Sm2Ru3Si5 (P4/mnc): calculated and measured properties

Volume
- calculated, r2SCAN: 16.47 Å³/atom
- lab: 16.44 Å³/atom (diffraction)